Within DFT-r2SCAN, Ge1 Si1 in F-43m, cubic (lattice fixed to that of SiSn) is found to have a longitudinal speed of sound in a polycrystal of 4.941 km/s, a transverse speed of sound in a polycrystal of 3.666 km/s and an elastic Debye temperature of 390.6 K.

Cu1 Ni2 O4 in Fd-3m, cubic was studied in MACE-MPA-0 (machine-learned potential), where its longitudinal speed of sound in a polycrystal equals 5.829 km/s, its transverse speed of sound in a polycrystal equals 2.717 km/s and its elastic Debye temperature equals 421.7 K.

Al4 Mg1 O8 Zn1 in F-43m, cubic was studied in MACE-MPA-0 (machine-learned potential), where its longitudinal speed of sound in a polycrystal equals 9.033 km/s, its transverse speed of sound in a polycrystal equals 4.991 km/s and its elastic Debye temperature equals 775.5 K.

Within DFT-PBE, rock-salt SnS in Fm-3m is found to have a longitudinal speed of sound in a polycrystal of 4.433 km/s, a transverse speed of sound in a polycrystal of 2.557 km/s and an elastic Debye temperature of 287.4 K. In the lab, SnS (Pnma) shows a longitudinal speed of sound of 3715 m/s (ultrasonic pulse echo) and a transverse speed of sound of 1701 m/s (ultrasonic pulse echo). In the lab, SnS (orthorhombic, Pnma) shows a Debye temperature of 270 K (80 K).

Within MACE-MPA-0 (machine-learned potential), zinc telluride (ZnTe) is found to have a longitudinal speed of sound in a polycrystal of 3.702 km/s, a transverse speed of sound in a polycrystal of 1.955 km/s and an elastic Debye temperature of 209.7 K. In the lab, ZnTe (F-43m) shows a longitudinal speed of sound of 3.8 km/s (298 K) and a Debye temperature of 219.3 K (calorimetric, extrapolated to 0 K).

cubic perovskite CaMoO3 in Pm-3m, cubic was studied in PET-MAD-S 1.6 (machine-learned potential), where its longitudinal speed of sound in a polycrystal equals 7.314 km/s, its transverse speed of sound in a polycrystal equals 3.447 km/s and its elastic Debye temperature equals 503.0 K.

Within DFT-PBEsol, Al2 In3 P5 in Imm2, orthorhombic is found to have a longitudinal speed of sound in a polycrystal of 5.598 km/s, a transverse speed of sound in a polycrystal of 3.061 km/s and an elastic Debye temperature of 356.1 K.

Within PET-OMAD-S (machine-learned potential), rock-salt NaF in Fm-3m is found to have a longitudinal speed of sound in a polycrystal of 5.621 km/s, a transverse speed of sound in a polycrystal of 3.356 km/s and an elastic Debye temperature of 475.9 K. Experiment gives it a longitudinal speed of sound of 5.66 km/s (rock salt, polycrystal), a transverse speed of sound of 3.323 km/s (NaCl structure, polycrystal, derived from elastic constants and density, VRH average) and a Debye temperature of 492 K (from elastic constants at 4.2 K).

Cd1 Fe5 O8 in F-43m, cubic was studied in SevenNet-l3i5 (machine-learned potential), where its longitudinal speed of sound in a polycrystal equals 6.244 km/s, its transverse speed of sound in a polycrystal equals 2.807 km/s and its elastic Debye temperature equals 412.5 K.

CsCl-type CaHg in Pm-3m, cubic was studied in MACE-MPA-0 (machine-learned potential), where its longitudinal speed of sound in a polycrystal equals 2.749 km/s, its transverse speed of sound in a polycrystal equals 1.572 km/s and its elastic Debye temperature equals 172.3 K.

cubic nickel diarsenide was studied in SevenNet-0 (machine-learned potential), where its longitudinal speed of sound in a polycrystal equals 4.500 km/s, its transverse speed of sound in a polycrystal equals 1.810 km/s and its elastic Debye temperature equals 241.3 K.

Within EAM (force field), face-centered cubic tungsten (remark: doubtful: the cell is unstable against strain in DFT) is found to have a longitudinal speed of sound in a polycrystal of 3.858 km/s, a transverse speed of sound in a polycrystal of 1.996 km/s and an elastic Debye temperature of 256.2 K. In the lab, W (3-layer polytype, Im-3m) shows a Debye temperature of 310 K (calorimetric, Debye curve fitted where Cm = half of 3R). In the lab, W (Im-3m) shows a longitudinal speed of sound of 5200 m/s (typical value) and a transverse speed of sound of 2.89 km/s (ultrasonic).